Calculated properties

Within r²SCAN+D3(BJ), InAlSe₂Te (space group Cm, #8) (+1.6% biaxial strain parallel to (001), zero out-of-plane strain) (remark: without LO-TO splitting) is found to have a highest-frequency Γ mode without LO–TO splitting of 313 cm-1.
LiCdGaTe₃ (space group Cm, #8) was studied in r2SCAN (remark: without LO-TO splitting), where its highest-frequency Γ mode without LO–TO splitting equals 348 cm-1.
YFe2GeSi (space group I4mm) (+0.75% biaxial strain in the (001) plane) was studied in r2SCAN (remark: doubtful: it relaxed to a cell whose proportions differ from the given one's by over 8%; without LO-TO splitting), where its highest-frequency Γ mode without LO–TO splitting equals 373 cm-1.
Within PBEsol+SOC, WAu₅ (space group P2/m, #10) is found to have a density of electronic states g(E) within roughly 0.4 eV on either side of the Fermi level of 0.828 states/eV per atom.
Within rVV10, Cu₂Ga₂S₅ (space group P-3m1, #164) (with the lattice vectors of Mn₂Ga₂S₅) is found to have a calculated Eg of 0.00 eV.
Within BLYP, HfSiC₂ (space group Pmn2₁, #31) (remark: doubtful: it includes the strain energy of another functional's geometry) is found to have a formation energy per atom of -0.24 eV atom⁻¹.
SnPbBe2SeTe3 (space group Pm) was studied in PBEsol (remark: without LO-TO splitting), where its highest-frequency Γ mode without LO–TO splitting equals 465 cm-1.
Li₂GaO₂F (space group P-3m1, #164) was studied in PBEsol (remark: without LO-TO splitting), where its highest-frequency Γ mode without LO–TO splitting equals 625 cm-1.
Within r2SCAN, Nb₃Au₂ (space group I4/mmm, #139) (+2.4% (001) biaxial strain) is found to have a unit cell dimension a of 3.483 Å, a cell length c of 14.96 Å, a crystal density of 12.30 g cm⁻³, a mean NN distance of 2.877 Å, a minimum first-shell coordination distance d_min of Nb of 2.874 Å and a distance from niobium to the furthest atom in its first coordination sphere of 3.483 Å. In the lab, unstrained Nb3Au2 (I4/mmm) shows a = 3.38, c = 15.18 Å (diffraction).
Within PBEsol, orthorhombic strontium zirconate (space group Pnma, #62) ([010], [100] shear strain component = +6.75%) (remark: without LO-TO splitting) is found to have a highest-frequency Γ mode without LO–TO splitting of 779 cm-1.
Within r2SCAN, Na₂ZnSnSeS₃ (space group Cm, #8) is found to have a crystal density of 3.280 g cm⁻³, a mean NN distance of 2.471 Å, a unit cell dimension a of 7.892 Å, a unit cell dimension b of 7.788 Å, a cell length c of 7.688 Å and a lattice angle β of the conventional cell of 119.7 degrees.
Within PBEsol, ordered Zn₀.₅Cd₀.₅S (space group P4/mmm, #123) is found to have a cell volume per atom of 18.0 Å^3/atom.
Within PBEsol, Au2HgSnSeTe3 (space group Cm) is found to have a bulk elastic modulus of 48 GPa.
Within HSEsol, Cu₂ZnSnO₄ (space group C2/m, #12) is found to have a calculated Eg^dir of 2.006 eV.
Within HSE06, Li3CoO4 (space group Cmmm) (remark: not the ground state) is found to have a calculated Eg of 1.29 eV.
ordered Ba₀.₅Ca₀.₅ (space group Cmmm, #65) was studied in WC (remark: doubtful), where its direction-averaged resistivity scaling figure of merit (ρ0λ) equals 21.86 10⁻¹⁶ Ω m².